Computed values

1. Pb₂GeTe₄ (No. 11): r²SCAN+SOC (remark: doubtful: it includes the strain energy of another functional's geometry) energy of formation -0.18 eV/atom
2. W₃Nb (No. 63): DFT (r2SCAN) density 16.34 g/cm³, mean distance to the nearest neighbour 2.761 Å, lattice constant a 6.404 Å, lattice constant b 9.047 Å, lattice constant c 4.522 Å, mean distance from the W site to its 8 nearest neighbours 2.770 Å
3. HfTaTeSSe2 (Pm), +1.2% biaxial strain in the (001) plane: hybrid DFT (HSE06) calculated band gap 0.00 eV
4. Sr₂SiS₄ (No. 40): DFT (PBEsol) energy of formation -1.60 eV/atom
5. Li₂UTe₃ (No. 12): hybrid DFT (HSE06) (remark: doubtful: it includes the strain energy of another functional's geometry) energy of formation -1.19 eV/atom
6. Rb₂ZrClBr₅ (No. 107): DFT (PBEsol) (remark: doubtful) hole mass (harmonic mean over directions) 1.119 m_e
7. Hf4Pt4TlInSb2 (I-4): hybrid DFT (HSE06) calculated band gap 1.18 eV
8. Pd₂AuTe₆ (No. 163): HISS calculated band gap 0.00 eV
9. As₂S₃ (arsenic(III) sulfide) (No. 2), uniaxial strain ε = +0.5% along [010]: PET-MAD-S 1.6+D3(BJ) (machine-learned potential) volume 24.7 Å³/atom; vs experiment: unstrained As2S3 (P-1): volume = 24.42 Å³/atom (diffraction)
10. LaCuF₄ (No. 123): TASK calculated band gap 2.27 eV
11. HHgOF (No. 31), cell parameters taken from HCdOF: SCAN calculated band gap 0.52 eV
12. CrMnPd₆ (No. 123), cell parameters taken from CrMnNi₆: DFT (PBEsol) net moment 0.72 μB/atom
13. Au₂PBi (No. 122): PET-OMAD-S (machine-learned potential) lowest optical phonon at the zone centre (negative if imaginary) 30.19 cm⁻¹
14. RbGaHf₂O₆ (No. 123), (110)-plane biaxial strain: +1.5%: DFT (LDA) calculated band gap 1.42 eV
15. LaFeO₃ (lanthanum orthoferrite) (No. 74): DFT (r2SCAN) volume 12.2 Å³/atom; vs experiment: LaFeO3 (Pnma): volume = 12.14 Å³/atom (275 K, diffraction)
16. Li₉Mg₂ZnO₃ (No. 164): DFT (r2SCAN) energy of formation -0.83 eV/atom
17. Mn₄CoPdNi₂ (No. 65), at a pressure of 10 GPa: PET-OMat-S (machine-learned potential) volume 10.8 Å³/atom
18. GaSc₃N₄ (No. 12): DFT (PBEsol) mean electron mass 0.31 m_e
19. tetragonal calcium titanium oxide (No. 140), uniaxial strain ε = +1.5% along [110]: DFT (PBEsol) calculated band gap 2.31 eV; vs experiment: unstrained CaTiO3 (Pnma): band gap = 3.5 eV (approximate value)
20. CaGeTe₂ (No. 227): DFT (r2SCAN) volume 30.0 Å³/atom
21. YFeGe (No. 129): MACE-MPA-0 (machine-learned potential) (remark: doubtful: it relaxed to a cell whose proportions differ from the given one's by over 8%; without LO-TO splitting) top optical phonon 198 cm-1
22. CsErCdTe₃ (No. 63), uniaxial strain ε = +1.5% along [001]: BEEF-vdW calculated band gap 0.00 eV
23. BeZn3Se4 (P-43m), +1.5% uniaxial strain along [001]: DFT (PBEsol) mean electron mass 0.13 m_e
24. Pt₃Pd₄Sn (No. 12): PET-OMat-S (machine-learned potential) (remark: without LO-TO splitting) top optical phonon 185 cm-1